Computed values

At the HSE06 hybrid DFT level, zircon-type ThGeO4 shows a HSE06 maximum zone-center phonon frequency without the non-analytical term correction of 838 cm⁻¹, a dS/dΩ of the strongest Raman line with ω > 50 cm⁻¹ (HSE06) of 98.4 10⁻⁹ per cm and steradian, a total Raman dS/dΩ (HSE06, non-LO modes with ω > 50 cm⁻¹) of 362.7 10⁻⁹ per cm and steradian and a fraction of the total integrated Raman intensity in the strongest peak (HSE06) of 27 %.
According to HSE06 hybrid DFT, zinc-blende GaP (F-43m, no. 216) has a HSE06 maximum zone-center phonon frequency without the non-analytical term correction of 362 cm⁻¹, a HSE06 differential Raman cross section per unit volume of the most intense peak between 150 and 450 cm⁻¹ of 580.2 10⁻⁹ per cm and steradian, a sum of HSE06 scattering efficiencies of all Raman peaks from 150 to 450 cm⁻¹ excluding longitudinal optical phonons of 580.2 10⁻⁹ per cm and steradian, an area of the most intense Raman band in the 150–450 cm⁻¹ range as a percentage of the full-spectrum area (HSE06) of 100 % and a Raman shift of the strongest line from 150 to 450 cm⁻¹ calculated with HSE06 of 362 cm⁻¹. As measured, it has a highest zone-centre phonon of 365 cm⁻¹ (zincblende, quoted experimental phonon frequency).
According to HSE06 hybrid DFT, CaCu2O4 (I4_1/a, no. 88) has a HSE06 maximum zone-center phonon frequency without the non-analytical term correction of 691 cm⁻¹, a HSE06 IIR of the most intense line of 1193 km/mol per formula unit, a ΣI_IR/V (all modes, HSE06) of 44.14 km/mol per Å³, a HSE06 IR intensity ratio I_max/ΣI of 35 % and a HSE06 frequency of the most intense IR mode of 673 cm⁻¹.
According to HSE06 hybrid DFT, Sr3Fe2O5 (Immm, no. 71) has a HSE06 maximum zone-center phonon frequency without the non-analytical term correction of 576 cm⁻¹.
According to HSE06 hybrid DFT, ordered Ga0.75Al0.25N (Pm, no. 6) has a HSE06 maximum zone-center phonon frequency without the non-analytical term correction of 724 cm⁻¹, a HSE06 differential Raman cross section per unit volume of the most intense peak between 150 and 450 cm⁻¹ of 3.8 10⁻⁹ per cm and steradian, a sum of HSE06 scattering efficiencies of all Raman peaks from 150 to 450 cm⁻¹ excluding longitudinal optical phonons of 16.0 10⁻⁹ per cm and steradian and an area of the most intense Raman band in the 150–450 cm⁻¹ range as a percentage of the full-spectrum area (HSE06) of 3 %.
According to HSE06+D3, Ca(OH)I (P6_3mc, no. 186) has a HSE06 maximum zone-center phonon frequency without the non-analytical term correction of 3746 cm⁻¹, a HSE06 IR intensity ratio I_max/ΣI of 34 %, a HSE06 IIR of the most intense line of 527 km/mol per formula unit and a ΣI_IR/V (all modes, HSE06) of 20.46 km/mol per Å³.
According to HSE06 hybrid DFT, CuV(PO4)2 (P21/m) has a HSE06 maximum zone-center phonon frequency without the non-analytical term correction of 1258 cm⁻¹, a HSE06 IIR of the most intense line of 2440 km/mol per formula unit, a ΣI_IR/V (all modes, HSE06) of 93.50 km/mol per Å³, a HSE06 IR intensity ratio I_max/ΣI of 19 % and a HSE06 frequency of the most intense IR mode of 852 cm⁻¹.
At the HSE06 hybrid DFT level, Gd3InO6 (R-3, no. 148) shows a HSE06 maximum zone-center phonon frequency without the non-analytical term correction of 599 cm⁻¹, a HSE06 IIR of the most intense line of 2526 km/mol per formula unit, a ΣI_IR/V (all modes, HSE06) of 50.90 km/mol per Å³, a HSE06 IR intensity ratio I_max/ΣI of 33 % and a HSE06 frequency of the most intense IR mode of 322 cm⁻¹.